Simulation summary

Task: estimate the r²SCAN result for tetragonal LaVBN (space group P4/nmm) (remark: doubtful).
Answer: elastic constant C44 72.61 GPa, Poisson's ratio (Voigt–Reuss–Hill average) 0.279, longitudinal acoustic velocity (polycrystalline average) 6.248 km/s, polycrystalline transverse sound velocity 3.462 km/s and ΘD (elastic) 472.8 K

Task: estimate the GGA-PBE result for fluorite-type AuGa2.
Answer: elastic constant C44 21.59 GPa, Poisson's ratio (Voigt–Reuss–Hill average) 0.391, longitudinal acoustic velocity (polycrystalline average) 3.085 km/s, polycrystalline transverse sound velocity 1.304 km/s and ΘD (elastic) 161.7 K
Experimentally, it has a Debye temperature of 192 K (calorimetric, specific heat at 1.4-4.2 K).

Task: estimate the GGA-PBEsol result for bcc potassium metal.
Answer: elastic constant C44 2.84 GPa and Poisson's ratio (Voigt–Reuss–Hill average) 0.346
Measurements on it find a C44 of 1.88 GPa (single crystal) and a Poisson's ratio of 0.381 (Voigt-Reuss-Hill average of measured elastic constants).

Task: estimate the MACE-MPA-0 (machine-learned potential) result for hexagonal Ti2InGe (space group P63/mmc).
Answer: elastic constant C44 72.54 GPa, Poisson's ratio (Voigt–Reuss–Hill average) 0.366, longitudinal acoustic velocity (polycrystalline average) 4.683 km/s, polycrystalline transverse sound velocity 2.151 km/s and ΘD (elastic) 269.5 K